Calculated properties

Q: What does rev-vdW-DF2 give for Ge8SSe7 [No. 6]?
A: The volume is 23.3 Å³/atom.

Q: What does DFT-PBEsol give for beta-lithium sulfate [No. 14] (ε_[010] = -1.5%, uniaxial)?
A: The volume is 11.8 Å³/atom.
Measurements on unstrained Li2SO4 (P21/c) find a volume of 11.70 Å³/atom (diffraction).

Task: estimate the DFT-PBEsol result for SrCaZrTiO6 [No. 216].
Answer: volume 12.7 Å³/atom

Q: What does DFT-PBEsol give for Al2Ru [I4/mcm] (at 9 GPa)?
A: The volume is 15.6 Å³/atom.

Q: What does rigid-ion Morse (force field) give for BaCaTi2O6 [No. 44] (+1% (100) biaxial strain) (remark: doubtful)?
A: The volume is 12.3 Å³/atom.

Task: estimate the DFT-PBE result for Sc2GaN3 [No. 12].
Answer: volume 11.0 Å³/atom

Task: estimate the PET-OMat-S (machine-learned potential) result for TiV2WN4 [No. 25] (-0.8% (001) biaxial strain).
Answer: volume 9.2 Å³/atom

Q: What does DFT-PBEsol give for γ-molybdenum monocarbide [No. 187]?
A: The volume is 10.2 Å³/atom.

Task: estimate the GFN1-xTB (tight binding) result for GaB5N4As2 [No. 156] (pressurized to 2 GPa).
Answer: volume 10.5 Å³/atom

Q: What does MACE-MPA-0 (machine-learned potential) give for ScGa2AlO6 [No. 123] (pressurized to 3 GPa)?
A: The volume is 11.8 Å³/atom.

Task: estimate the MACE-MPA-0+D3(BJ) (machine-learned potential) result for Mg2BrCl3 [No. 12].
Answer: volume 23.4 Å³/atom

Task: estimate the DFT-PBEsol result for GeSi3O8 [No. 5] (ε_[100] = -1.6%, uniaxial).
Answer: volume 14.3 Å³/atom

Q: What does Stillinger-Weber (force field) give for Hg2STe [R3m] (+0.75% uniaxial strain along [11-20])?
A: The volume is 29.1 Å³/atom.

Task: estimate the SevenNet-0 (machine-learned potential) result for Zn5Se3Te2 [No. 44].
Answer: volume 25.9 Å³/atom

Task: estimate the DFT-PBEsol result for Co8SiGe3 [No. 187] (pressurized to 5 GPa).
Answer: volume 10.7 Å³/atom

Task: estimate the DFT-r2SCAN result for Hf2SnSiO8 [No. 119] (+1% (001) biaxial strain).
Answer: volume 12.0 Å³/atom

Q: What does DFT-PBEsol give for Li2GaAlO4 [No. 12] (-1.5% (010) biaxial strain)?
A: The volume is 8.3 Å³/atom.

Task: estimate the DFT-PBE result for Ce4AuPdCu2 [No. 47].
Answer: volume 21.6 Å³/atom

Task: estimate the DFT-r2SCAN result for LaScB2O6 [No. 148].
Answer: volume 11.8 Å³/atom

Task: estimate the DFT-PBE result for ZrWMo2N4 [No. 164].
Answer: volume 10.6 Å³/atom

Task: estimate the DFT-PBE result for ScVC2 [No. 166] (-0.75% (0001) biaxial strain).
Answer: volume 10.4 Å³/atom

Task: estimate the DFT-PBE result for Mg2SnSe2Te [No. 156] (pressurized to 1.5 GPa).
Answer: volume 24.4 Å³/atom

Q: What does MEAM (force field) give for NiPt [P2] (-0.8% uniaxial strain along [001])?
A: The volume is 13.1 Å³/atom.

Q: What does PBE+U give for weberite-type Ag2NiGaF7?
A: The volume is 13.7 Å³/atom.